crystal, space group, system, theory, remark, result, observed
Li3Mn3SbO8, #12, -, LAK, -, maximum site-projected spin moment 4.480 μB, -
SiSn, F-43m, +2% uniaxial strain along [111], PET-OMat-S (machine-learned potential), -, "total energy per atom referenced to zero strain 3.419 meV per atom; σ (uniaxial, tension positive) 1.970 GPa", -
perovskite-type YRh3B, -, -, PBEsol, -, a-axis lattice constant 4.149 Å; density ρ 9.494 g/cc; average nearest-neighbor distance ⟨dNN⟩ 2.247 Å, a = 4.168 Å (powder)
La3Pb, Pm-3m, -, LDA, -, average DOS within approximately ±0.2 eV of the Fermi level 1.330 states/eV per atom; shear modulus (VRH average) 24.01 GPa; VRH-averaged elastic modulus E 61.82 GPa; elastic modulus C11 70.19 GPa; elastic modulus C12 37.60 GPa; elastic modulus C44 31.14 GPa, -
wurtzite HgS, -, -1.2% [11-20] uniaxial strain, PBE, -, wavenumber of the lowest-lying optical phonon at the Brillouin zone centre (negative if imaginary) 24.44 cm-1, -
VSe, #194, -, PBEsol, not the ground state, volume 16.8 Å3/atom, volume 16.59 Å³/atom (diffraction)
TiN, -, +0.5% [111] uniaxial strain, MEAM (force field), -, volume 9.5 Å3/atom, unstrained TiN (Fm-3m): volume 9.49 Å³/atom (diffraction)
3C-SiC, #216, +1.2% [001] uniaxial strain, LDA, -, wavenumber of the lowest-lying optical phonon at the Brillouin zone centre (negative if imaginary) 792.4 cm-1, -
InGaAlP3, #156, -1% biaxial strain parallel to (0001), HSE06@PBE, -, computed minimum direct energy gap 1.843 eV, -
ordered In0.5Ga0.5Sb, #156, -, PET-OMAD-S+D3(BJ) (machine-learned potential), -, bulk elastic modulus 49 GPa, -
SrSnS3, #160, under an applied pressure of 1.5 GPa, rev-vdW-DF2, -, volume 23.5 Å3/atom, -
Y2ScAlO6, #187, -0.5% biaxial strain parallel to (0001), HSEsol, -, computed Eg 4.82 eV, -
RhCu3Al8, C2, -, SevenNet-0 (machine-learned potential), -, formation energy -0.35 eV/atom, -
MgCd4ZnS6, #156, -, PW91, doubtful: it includes the strain energy of another functional's geometry, formation energy -0.82 eV/atom, -
MgZn5O6, #146, -2% biaxial strain parallel to (0001), PBEsol, -, a-axis lattice constant 5.503 Å; lattice parameter c 15.94 Å; density ρ 5.327 g/cc; average nearest-neighbor distance ⟨dNN⟩ 1.957 Å; shortest O nearest-neighbour distance 1.950 Å; longest O bond length in the first coordination shell 1.974 Å, -
LiAg2Tl, #139, -, PBE, -, "density ρ 9.239 g/cc; average nearest-neighbor distance ⟨dNN⟩ 2.997 Å; a-axis lattice constant 4.274 Å; lattice parameter c 8.402 Å; ⟨dNN⟩ (Ag site, 12-fold coordination) 3.005 Å", -
scheelite SrWO4, -, under an applied pressure of 10 GPa, MACE-MPA-0 (machine-learned potential), -, volume 13.7 Å3/atom, -
beta-PbF2, -, -, r²SCAN, -, static dielectric constant ε0 31.1, "static permittivity 29 (fluorite, single crystal, 298 K)"
BaCaHf2O6, P4/mmm, -, PBE, -, volume 14.2 Å3/atom, -
Mg2Co3O5, #44, -, r²SCAN, -, volume 11.5 Å3/atom, -
Au4InSn, C2, -, PET-MAD-S 1.6 (machine-learned potential), doubtful, wavenumber of the lowest-lying optical phonon at the Brillouin zone centre (negative if imaginary) 23.27 cm-1, -
Ca3ReH7, P63/mmc, -, PBE, -, formation energy -0.47 eV/atom, -
HfTaNb2N4, #10, -, PET-OMAD-S (machine-learned potential), without LO-TO splitting, highest-frequency Γ mode without LO–TO splitting 608 cm-1, -
Mo4SSe5Te2, P3m1, P3m1 order with 12% unlike pairs, GLLB-SC, -, conduction-band effective mass 0.63 m₀, -